Calculated properties

- Pb3Hg2Te5 (space group C2/m), -2.4% biaxial strain in the (100) plane: MACE-MPA-0 (machine-learned potential) V/N 32.3 Å3/atom
- rhombohedral Sb, +3.6% biaxial strain parallel to (0001): PET-OMat-S (machine-learned potential) V/N 32.9 Å3/atom [observed: unstrained Sb (R-3m): volume = 29.96 Å³/atom (4 K, diffraction)]
- ZrTaTi2Si4 (space group Cmmm), +0.5% uniaxial strain along [100]: PET-OMAD-S (machine-learned potential) V/N 15.4 Å3/atom
- rock-salt LaSb (space group Fm-3m), -1% biaxial strain in the (001) plane: PBE V/N 34.4 Å3/atom [observed: unstrained LaSb (Fm-3m): volume = 34.17 Å³/atom (diffraction)]